Simulation summary

| Crystal | Space group | System | Functional | Result | measured |
|---|---|---|---|---|---|
| fluorite-type BaF2 | - | started as C2/m | DFT (PBEsol) | polycrystalline shear modulus in the Voigt-Reuss-Hill approximation 25.96 GPa; modulus of elasticity (Hill average) 68.41 GPa; elastic constant C11 96.57 GPa; elastic constant C12 45.42 GPa; elastic constant C44 26.23 GPa | shear modulus 25.2 GPa (295 K, Hill average of single-crystal elastic constants), Young's modulus 65.6 GPa (295 K, Hill average of single-crystal elastic constants), C11 91.99 GPa (single crystal, 298 K), C12 41.57 GPa (single crystal, 298 K), C44 24.9 GPa (fluorite, single crystal) |
| KAgZn3S4 | Cm | - | SevenNet-0 (machine-learned potential) | polycrystalline shear modulus in the Voigt-Reuss-Hill approximation 13.57 GPa; modulus of elasticity (Hill average) 36.49 GPa; ω_max(Γ) of the simulation cell 295.8 cm^-1; Poisson's ratio (Voigt–Reuss–Hill average) 0.344; longitudinal wave velocity of the polycrystalline aggregate 3.832 km s⁻¹; speed of sound (shear waves, polycrystal) 1.867 km s⁻¹ | - |
| InGa4PSb4 | I-4 | - | DFT (PBEsol) | polycrystalline shear modulus in the Voigt-Reuss-Hill approximation 31.47 GPa; modulus of elasticity (Hill average) 79.16 GPa; elastic constant C11 90.04 GPa; elastic constant C12 33.28 GPa; elastic constant C13 39.60 GPa | - |
| Ca2Pd4SiGeAs2 | Amm2 | - | PET-MAD-S 1.6 (machine-learned potential) | polycrystalline shear modulus in the Voigt-Reuss-Hill approximation 31.82 GPa; modulus of elasticity (Hill average) 85.63 GPa; ω_max(Γ) of the simulation cell 338.9 cm^-1; ΔE_mix vs. I4mm CaPd2SiAs and I4mm CaPd2GeAs -1.088 meV/atom; Poisson's ratio (Voigt–Reuss–Hill average) 0.346; longitudinal wave velocity of the polycrystalline aggregate 4.448 km s⁻¹ | - |
| HfO2 | C2/m | - | r2SCAN meta-GGA | polycrystalline shear modulus in the Voigt-Reuss-Hill approximation 57.41 GPa; modulus of elasticity (Hill average) 156.5 GPa; speed of sound (shear waves, polycrystal) 2.656 km s⁻¹; Debye temperature from elastic constants 366.8 K | HfO2 (P21/c): shear modulus 109.2 GPa (powder, sonic resonance at room temperature), Debye temperature 484 K (polycrystal, from elastic constants, from sonic-resonance elastic moduli); HfO2 (monoclinic, P21/c): Young's modulus 240 GPa (298 K) |
| Mg2HfIn | P4/mmm | - | PET-OMat-S (machine-learned potential) | polycrystalline shear modulus in the Voigt-Reuss-Hill approximation 44.26 GPa; modulus of elasticity (Hill average) 108.3 GPa; elastic constant C11 111.1 GPa; elastic constant C12 60.19 GPa; elastic constant C13 37.58 GPa; elastic constant C33 100.5 GPa | - |
| La6N4SeS | C2/m | - | MACE-MPA-0 (machine-learned potential) | polycrystalline shear modulus in the Voigt-Reuss-Hill approximation 46.01 GPa; modulus of elasticity (Hill average) 118.7 GPa; ω_max(Γ) of the simulation cell 316.9 cm^-1; ΔE_mix vs. P-3m1 La3N2S and P-3m1 La3N2Se 2.834 meV/atom; Poisson's ratio (Voigt–Reuss–Hill average) 0.289; longitudinal wave velocity of the polycrystalline aggregate 4.876 km s⁻¹ | - |
| SrZn2Bi2 | P-3m1 | - | PET-MAD-S 1.6 (machine-learned potential) | polycrystalline shear modulus in the Voigt-Reuss-Hill approximation 12.72 GPa; modulus of elasticity (Hill average) 34.35 GPa; elastic constant C11 72.05 GPa; elastic constant C12 19.78 GPa; elastic constant C13 23.92 GPa; elastic constant C33 64.50 GPa | - |
| BaSrH3Cl | C2/m | - | PET-OMat-S (machine-learned potential) | polycrystalline shear modulus in the Voigt-Reuss-Hill approximation 16.52 GPa; modulus of elasticity (Hill average) 42.44 GPa; Poisson's ratio (Voigt–Reuss–Hill average) 0.285; longitudinal wave velocity of the polycrystalline aggregate 3.798 km s⁻¹; speed of sound (shear waves, polycrystal) 2.084 km s⁻¹; Debye temperature from elastic constants 258.4 K | - |
| B3N2P | Imm2 | - | PET-MAD-S 1.6 (machine-learned potential) | polycrystalline shear modulus in the Voigt-Reuss-Hill approximation 232.6 GPa; modulus of elasticity (Hill average) 535.6 GPa; Poisson's ratio (Voigt–Reuss–Hill average) 0.151; empirical-model Hv 35.13 GPa; longitudinal wave velocity of the polycrystalline aggregate 13.14 km s⁻¹; speed of sound (shear waves, polycrystal) 8.425 km s⁻¹ | - |
| KAg2SbCl6 | R-3 | - | PET-MAD-S 1.6 (machine-learned potential) | polycrystalline shear modulus in the Voigt-Reuss-Hill approximation 5.67 GPa; modulus of elasticity (Hill average) 15.08 GPa; elastic constant C11 28.34 GPa; elastic constant C12 13.77 GPa; elastic constant C13 9.50 GPa; elastic constant C33 17.19 GPa | - |
| Cd3Sn2Te5 | C2/m | - | PET-OMAD-S (machine-learned potential) | polycrystalline shear modulus in the Voigt-Reuss-Hill approximation 22.43 GPa; modulus of elasticity (Hill average) 58.52 GPa; Poisson's ratio (Voigt–Reuss–Hill average) 0.304; longitudinal wave velocity of the polycrystalline aggregate 3.350 km s⁻¹; speed of sound (shear waves, polycrystal) 1.776 km s⁻¹; Debye temperature from elastic constants 193.9 K | - |
| CsKRb2Na4Te4 | I4mm | - | DFT (PBEsol) | polycrystalline shear modulus in the Voigt-Reuss-Hill approximation 8.50 GPa; modulus of elasticity (Hill average) 21.88 GPa; elastic constant C11 29.76 GPa; elastic constant C12 7.95 GPa; elastic constant C13 13.27 GPa | - |
| Al6AsN5 | P31m | - | PET-OMAD-S (machine-learned potential) | polycrystalline shear modulus in the Voigt-Reuss-Hill approximation 88.51 GPa; modulus of elasticity (Hill average) 225.1 GPa; ω_max(Γ) of the simulation cell 714.9 cm^-1; ΔE_mix vs. P63mc AlN and P63mc AlAs 157.4 meV/atom; Poisson's ratio (Voigt–Reuss–Hill average) 0.272; longitudinal wave velocity of the polycrystalline aggregate 8.925 km s⁻¹ | - |
| TaNbC | Cm | - | PET-OMAD-S (machine-learned potential) | polycrystalline shear modulus in the Voigt-Reuss-Hill approximation 121.6 GPa; modulus of elasticity (Hill average) 313.1 GPa; ω_max(Γ) of the simulation cell 668.5 cm^-1; ΔE_mix vs. P-31m Nb2C and P-31m Ta2C -4.770 meV/atom; Poisson's ratio (Voigt–Reuss–Hill average) 0.287; longitudinal wave velocity of the polycrystalline aggregate 5.943 km s⁻¹ | - |
| SrCa3S4 | P4/mmm | - | PET-OMAD-S (machine-learned potential) | polycrystalline shear modulus in the Voigt-Reuss-Hill approximation 37.66 GPa; modulus of elasticity (Hill average) 92.54 GPa; elastic constant C11 104.3 GPa; elastic constant C12 45.40 GPa; elastic constant C13 20.79 GPa; elastic constant C33 128.9 GPa | - |
| CuSiAsS | R3m | - | SevenNet-0 (machine-learned potential) | polycrystalline shear modulus in the Voigt-Reuss-Hill approximation 23.02 GPa; modulus of elasticity (Hill average) 62.14 GPa; elastic constant C11 105.8 GPa; elastic constant C12 60.54 GPa; elastic constant C13 44.24 GPa; elastic constant C33 111.3 GPa | - |
| Ba4Cu2AsP | P2/m | - | PET-MAD-S 1.6 (machine-learned potential) | polycrystalline shear modulus in the Voigt-Reuss-Hill approximation 13.61 GPa; modulus of elasticity (Hill average) 34.34 GPa; Poisson's ratio (Voigt–Reuss–Hill average) 0.261; longitudinal wave velocity of the polycrystalline aggregate 3.069 km s⁻¹; speed of sound (shear waves, polycrystal) 1.744 km s⁻¹; Debye temperature from elastic constants 174.4 K | - |
| Mg3Hg3Se4Te2 | P3m1 | - | DFT (PBEsol) | polycrystalline shear modulus in the Voigt-Reuss-Hill approximation 13.38 GPa; modulus of elasticity (Hill average) 36.47 GPa; elastic constant C11 69.07 GPa; elastic constant C12 37.05 GPa; elastic constant C13 30.31 GPa; elastic constant C33 66.19 GPa | - |
| HfSnS2Se2 | P-3m1 | - | rev-vdW-DF2 | polycrystalline shear modulus in the Voigt-Reuss-Hill approximation 23.36 GPa; modulus of elasticity (Hill average) 57.29 GPa; elastic constant C11 119.7 GPa; elastic constant C12 28.58 GPa; elastic constant C13 11.39 GPa; elastic constant C33 34.04 GPa | - |
| GaAl2As2Bi | I-4m2 | - | PET-MAD-S 1.6 (machine-learned potential) | polycrystalline shear modulus in the Voigt-Reuss-Hill approximation 34.36 GPa; modulus of elasticity (Hill average) 86.03 GPa; elastic constant C11 104.2 GPa; elastic constant C12 26.23 GPa; elastic constant C13 41.98 GPa; elastic constant C33 91.81 GPa | - |
| PdCu6Ge | P-6m2 | - | MACE-MPA-0 (machine-learned potential) | polycrystalline shear modulus in the Voigt-Reuss-Hill approximation 37.96 GPa; modulus of elasticity (Hill average) 103.8 GPa; elastic constant C11 187.7 GPa; elastic constant C12 115.8 GPa; elastic constant C13 90.24 GPa; elastic constant C33 207.5 GPa | - |
| Pd2Au7 | P-31m | - | EAM (force field) | polycrystalline shear modulus in the Voigt-Reuss-Hill approximation 31.96 GPa; modulus of elasticity (Hill average) 90.28 GPa; elastic constant C11 225.1 GPa; elastic constant C12 150.2 GPa; elastic constant C13 140.4 GPa; elastic constant C33 238.3 GPa | - |
| BaGeTeO6 | P-6c2 | - | vdW-DF2 | polycrystalline shear modulus in the Voigt-Reuss-Hill approximation 40.46 GPa; modulus of elasticity (Hill average) 105.0 GPa; elastic constant C11 181.2 GPa; elastic constant C12 86.85 GPa; elastic constant C13 42.98 GPa | - |